First-principles data

A neutral Si vacancy in GeSiO4 (space group C2221) (24-atom cell) was studied in HSE06@PBE (remark: doubtful), where its calculated largest energy gap near the Fermi level equals 2.830 eV.

Cd₂As₃I (space group C2/c, monoclinic) was studied in PBE, where its calculated largest energy gap near the Fermi level equals 0.815 eV and its calculated highest occupied to lowest unoccupied eigenvalue gap equals 0.815 eV.

Within HSE06@PBE, a neutral Hf-on-Zr antisite defect (site 2 of 2) in HfZr₃O₈ (space group P4̄2m, tetragonal) (simulation box of 24 atoms) is found to have a calculated largest energy gap near the Fermi level of 6.223 eV and a calculated highest occupied to lowest unoccupied eigenvalue gap of 6.223 eV.

titanium dioxide-II (space group Pbcn, orthorhombic) was studied in HSE06, where its calculated largest energy gap near the Fermi level equals 4.139 eV and its calculated highest occupied to lowest unoccupied eigenvalue gap equals 4.139 eV. Experimentally, TiO2 (Pbcn) has an optical gap of 3.18 eV (nanostructure, roughly, taken as an indirect gap, at an unstated temperature, by EELS and diffuse reflectance, on a nanocrystalline powder).

LaAuO₂ (space group R3̄m, rhombohedral) was studied in PBEsol, where its calculated largest energy gap near the Fermi level equals 2.447 eV and its calculated highest occupied to lowest unoccupied eigenvalue gap equals 2.447 eV.

Within LDA, a Pb substitutional on Li in LiHS (lithium hydrosulfide) (space group Ama2, orthorhombic) (1 out of 16) is found to have a calculated largest energy gap near the Fermi level of 2.116 eV and a calculated highest occupied to lowest unoccupied eigenvalue gap of 0.196 eV.

LiInBr2I2 (space group P2/m) was studied in PBE+D3(BJ), where its calculated largest energy gap near the Fermi level equals 1.863 eV and its calculated highest occupied to lowest unoccupied eigenvalue gap equals 1.448 eV.

Within r2SCAN, In₃GaAl₂N₆ (space group P3m1, trigonal) is found to have a calculated largest energy gap near the Fermi level of 0.579 eV and a calculated highest occupied to lowest unoccupied eigenvalue gap of 0.579 eV.

A neutral Sn vacancy (4-fold site) in ZrSn2GeO8 (space group I-4) (24-atom cell) was studied in PBE, where its calculated largest energy gap near the Fermi level equals 1.503 eV and its calculated highest occupied to lowest unoccupied eigenvalue gap equals 0.318 eV.

A C substitutional on N (site 4 of 4) in alpha-silicon nitride (1 out of 16) was studied in PBE, where its calculated largest energy gap near the Fermi level equals 3.276 eV and its calculated highest occupied to lowest unoccupied eigenvalue gap equals 1.090 eV. When undoped Si3N4 (P31c) is measured, the optical gap is 5.6 eV (powder, diffuse reflectance edge).

A Pb substitutional on Ga in GaN (gallium nitride) (1 out of 18) was studied in LAK, where its calculated largest energy gap near the Fermi level equals 1.360 eV and its calculated highest occupied to lowest unoccupied eigenvalue gap equals 0.000 eV. When undoped GaN (hexagonal, P63mc) is measured, the band gap is 3.5 eV (0 K).

A neutral Se vacancy (site 1 of 5) in Hf3SSe5 (space group Cm) (27-atom cell) was studied in PBE+D3(BJ), where its calculated largest energy gap near the Fermi level equals 0.882 eV and its calculated highest occupied to lowest unoccupied eigenvalue gap equals 0.000 eV.